Calculated properties

Gd₂O₂Se (space group I4/mmm, tetragonal), (101) slab, 10.9 Å thin film | GGA-PBEsol | calculated VBM–CBM gap: 1.52 eV [experiment: Gd2O2Se (P-3m1): optical gap = 3.6 eV (roughly, at an unstated temperature, on a powder)]
ZrSi5N8 (space group I-4), neutral O interstitial, 28-atom cell, from the pure elements | GGA-PBEsol (remark: doubtful: it includes the strain energy of another functional's geometry) | formation enthalpy: -0.03 eV